DFT results

Task: estimate the r2SCAN meta-GGA result for HfAg2Se3 (Imm2, No. 44).
Answer: formation energy -0.7 eV/atom

Task: estimate the HSE06 hybrid DFT result for Ag3Ni (Pmmm, No. 47).
Answer: bulk modulus 106 GPa

Q: What does GGA-PBEsol give for AlSrF6 (Fm-3m, No. 225) ((001)-plane biaxial strain: +3.6%, cell clamped out of plane)?
A: The density of states within about 0.2 eV of the Fermi level is 1.741 states/eV per atom, the energy relative to the unstrained cell is 17.64 meV/atom and the mean in-plane stress, positive in tension is 3.667 GPa.

Task: estimate the r2SCAN meta-GGA result for Ag2HgSiS4 (I-42m, No. 121).
Answer: elastic constant C33 79.48 GPa, elastic constant C44 18.90 GPa, Poisson's ratio (Hill average) 0.380, longitudinal speed of sound in a polycrystal 4.003 km/s, transverse speed of sound in a polycrystal 1.761 km/s and elastic Debye temperature 210.0 K

Q: What does GGA-PBEsol give for ScLuO4 (Cm, No. 8)?
A: The formation energy is -3.0 eV/atom.

Task: estimate the HSE06 hybrid DFT result for alpha-cristobalite silicon(IV) oxide (P41212, No. 92) ((100)-plane biaxial strain: +2%, cell clamped out of plane).
Answer: theoretical smallest direct gap 7.332 eV
As measured, unstrained SiO2 (P42/mnm) has an optical gap of 8.75 eV (single crystal, 290 K, optical absorption threshold).

Q: What does r2SCAN meta-GGA give for Li2TiO3 (Cmmm) (on the lattice of Li2ZrO3) (remark: without LO-TO splitting)?
A: The highest zone-center phonon is 605 cm-1.

Q: What does MACE-MPA-0 (machine-learned potential) give for Sr2SnO4 (distrontium stannate) (Cmce, No. 64)?
A: The lowest optical phonon at the zone centre (negative if imaginary) is -39.40 cm⁻¹.